Computed values

r2SCAN+rVV10 run on BaAu2O4 (#88) finished: magnetization M = 0.00 μB/atom
phonons alone in PBEsol, at 300 K run on LaAl2Ge2 (P-3m1) finished: electron mean free path λ (300 K) = 8.3 nm
DFT-r2SCAN run on LiTlC4O4 (#82) finished: calculated band gap = 2.57 eV
r2SCAN+D4 run on NbAsBr (#12) finished: magnetization M = 0.00 μB/atom
r2SCAN+rVV10 run on Hg2GeSe4 (#121) finished: mean atomic volume = 27.8 Å³ per atom [expt.: Hg2GeSe4 (I-4): volume = 25.87 Å³/atom (150 K, diffraction)]
r2SCAN+rVV10 run on Na5Bi4 (#139) finished: mean atomic volume = 28.8 Å³ per atom
DFT-r2SCAN run on γ-MnS finished: largest principal effective mass of holes = 4.02 mₑ, vertical energy spacing from the valence band edge to the next band below = 0.10 eV, minimum energy separation to the next conduction band for states near the CBM = 0.00 eV, smallest separation ΔE_min to the next band for near-edge hole states = 0.00 eV
DFT-HSE06 run on GaSiS (#164) finished: E_form = -0.48 eV/atom
DFT-HSE06 run on Rb2KTlCl4 (#160) finished: calculated band gap = 5.52 eV
DFT-HSE06 run on NaOCN (#160) finished: mean atomic volume = 14.5 Å³ per atom [expt.: volume = 13.93 Å³/atom (diffraction)]
r2SCAN+rVV10 run on Li5Ir2 (#127) finished: transport spin polarization (negative if minority spins dominate) = 0.0 %, square root of the Fermi-surface average of v_F² = 7.49 10⁵ m/s, minimum plasma frequency over all directions = 1.59 eV, resistivity–mean free path product = 17.9 10⁻¹⁶ Ω m², best-axis ρλ product = 7.2 10⁻¹⁶ Ω m², resistivity scaling figure of merit ρ_0 × λ (worst axis) = 68.9 10⁻¹⁶ Ω m²
DFT-r2SCAN run on BaBi2Sb (#131) finished: magnetization M = 0.00 μB/atom
DFT-HSE06 run on KBeAs (#63) finished: ε_s = 8.4
DFT-HSE06 run on Cs2NaAsO4 (#11) finished: calculated minimum direct energy gap = 5.63 eV
DFT-r2SCAN run on Li3Cu2Al (#164) finished: mean atomic volume = 13.7 Å³ per atom
rev-vdW-DF2 run on Ti2O3(CNO)2 (#2) finished: E_form = -1.24 eV/atom
r2SCAN+rVV10 run on NaSnBr3 (#159) (remark: without LO-TO splitting) finished: highest phonon wavenumber at q = 0 (without LO–TO splitting) = 199 cm⁻¹
phonons alone in r2SCAN, at 300 K run on Ti4N5 (#87) finished: electron mean free path λ at 300 K (r2SCAN) = 2.9 nm
rev-vdW-DF2 run on SnI4 (P-43m) finished: magnetization M = 0.00 μB/atom
r2SCAN+rVV10 run on PbBi2S4 (#166) finished: ε_s = 65.3
DFT-r2SCAN run on YMgCd2 (#225) finished: calculated band gap = 0.00 eV
r2SCANh run on AcCl3 (#176) finished: magnetization M = 0.00 μB/atom
r2SCAN+rVV10 run on InTaO3 (#148) finished: mean atomic volume = 16.9 Å³ per atom
DFT-HSE06 run on Ga2Se3 (#160) finished: calculated minimum direct energy gap = 1.96 eV [expt.: Ga2Se3 (α, sphalerite, F-43m): smallest direct gap = 2.1 eV]
r2SCAN+rVV10 run on CsCoTiO4 (#11) finished: magnetization M = 0.00 μB/atom
PET-OMAD run on ZrAuAl (F-43m) finished: temperature derivative of pressure at constant volume and 300 K from a machine-learned interatomic potential = 2.61 MPa/K
r2SCAN, static, by perturbation theory run on Na6TiSi2O9 (#36) finished: static Kurtz–Perry coefficient d_KP = 0.71 pm/V, zero-frequency NLO coefficient d for co-polarized fields, maximized over direction = 1.73 pm/V
DFT-r2SCAN run on MgZrCl6 (Fm-3m) finished: mean atomic volume = 30.6 Å³ per atom
DFT-HSE06 run on LiSrIrH6 (#216) finished: calculated band gap = 4.77 eV
DFT-r2SCAN run on Ti2WGe2 (Immm) finished: density ρ = 8.72 g/cc, energy above the lowest-energy combination of other phases = 242 meV atom⁻¹, atomization energy per atom = 5.30 eV/atom, DOS(E_F) = 0.33 per eV per atom
DFT-r2SCAN run on Ca2ReH6 (#225) finished: E_form = -0.47 eV/atom
G0W0 with spin-orbit coupling run on BaAl2Te4 (#97) finished: calculated band gap = 2.63 eV